First-principles data

KLiCd3O4 (space group No. 8), on the lattice of KLiZn3O4 by evGW@r²SCAN => computed bandgap 2.50 eV
C5H4N2O3Se2 (space group P-1) by r²SCAN+D3(BJ) => conduction-band effective mass 2.48 m_e
Pd2AuCuSn4 (space group No. 162) by vdW-DF3-opt2 (remark: doubtful: it includes the strain energy of another functional's geometry) => relative energy E_rel (reference: P-3m1 ordering) 10.66 meV per atom
Fe6GaMg (space group P4/mmm) by DFT (r2SCAN) => density of states N(E) averaged over approximately EF ± 0.2 eV 0.493 states/eV per atom, DOS spin polarization near EF -58.01 %, Hill shear modulus 48.38 GPa, Young's modulus E in the Hill approximation 130.9 GPa, C11 159.9 GPa, C12 143.5 GPa
La2CI2 (space group No. 164) by HSE12s => computed lowest direct band-gap energy E_dir 0.871 eV
TiNb3CN3 (space group No. 156), -3.6% uniaxial strain along [11-20], other dimensions held by PET-MAD-S 1.6 (machine-learned potential) => ΔE vs. the undeformed cell 17.59 meV per atom, axial stress under uniaxial loading (tensile positive) -14.85 GPa
PbSn2S3 (space group No. 164), -1.5% uniaxial strain along [1-100] by DFT (r2SCAN) => ⟨ε⊥⟩ 0.460 %
Pb2H3I (space group No. 164) by DFT (LDA) => density of states N(E) averaged over approximately EF ± 0.2 eV 0.082 states/eV per atom
PdCoAuIn (space group Pmmm) by PBEsol+SOC => density of states N(E) averaged over approximately EF ± 0.2 eV 1.041 states/eV per atom, maximum spin magnetic moment on a single atom 1.168 Bohr magnetons, maximum absolute m_orb over all atomic sites 0.093 Bohr magnetons
RbNaIrF6 (space group No. 149) by DFT (r2SCAN) => compression modulus 24 GPa
AuIn5 (space group No. 65) by DFT (r2SCAN) => formation enthalpy -0.02 eV/atom
LiRuO3 (space group R-3m) by r²SCAN-L => density of states N(E) averaged over approximately EF ± 0.2 eV 0.516 states/eV per atom
RbZn2I5 (space group No. 5) by TASK => computed bandgap 4.76 eV
LiCa2AgCl6 (space group R3), +1% biaxial strain in the (0001) plane by AM05 => harmonic average of the effective mass of holes over crystal directions 3.383 m_e, ΔE vs. the undeformed cell 0.615 meV per atom, average in-plane normal stress (+ tensile, − compressive) 0.403 GPa
Y2Co4Si3P (space group P4mm), -1% uniaxial strain along [110] by DFT (r2SCAN) => density of states N(E) averaged over approximately EF ± 0.2 eV 0.460 states/eV per atom, DOS spin polarization near EF 23.08 %, maximum spin magnetic moment on a single atom 0.634 Bohr magnetons, ΔE vs. the undeformed cell 1.120 meV per atom, axial stress under uniaxial loading (tensile positive) -2.425 GPa
C10H8As3O6Ta (space group No. 5) by DSH => computed lowest direct band-gap energy E_dir 3.769 eV
BaCaCuZn4Ge3 (space group No. 115), +3% biaxial strain in the (001) plane by DFT (r2SCAN) => atomic volume 20.3 Å^3/atom
PtNb2S6 (space group No. 12), at 4.5 GPa by r²SCAN+D3(BJ) => unit-cell parameter a 11.21 angstrom, b lattice parameter 3.228 angstrom, c-axis length 9.629 angstrom, crystal density 5.970 g/cm^3, mean nearest-neighbor separation 2.381 angstrom, d_min(Pt–first shell) 2.311 angstrom
ordered PbS0.625Se0.375 (space group No. 8), Cm order with 42% unlike pairs by PET-OMat-S (machine-learned potential) (remark: without LO-TO splitting) => highest-frequency Γ mode without LO–TO splitting 208 cm^-1
Ru3CoCu6Al2 (space group No. 8) by DFT (PBEsol) => magnetic moment per atom 0.17 Bohr magnetons per atom
Nb3Si2 (space group No. 127) by DFT (PBEsol) => atomic volume 15.6 Å^3/atom
K2AlF6 (space group No. 164), at 15 GPa by WC => density of states N(E) averaged over approximately EF ± 0.2 eV 1.204 states/eV per atom
C14H10Br4FeS9 (space group No. 2), at 4 GPa by rVV10 => atomic volume 13.4 Å^3/atom; vs measured: C14H10Br4FeS9 (P-1) at ambient pressure: volume 16.32 Å³/atom (296 K, diffraction)
C6H6N2O4Se (space group No. 9) by rVV10 (remark: without LO-TO splitting) => highest-frequency Γ mode without LO–TO splitting 3243 cm^-1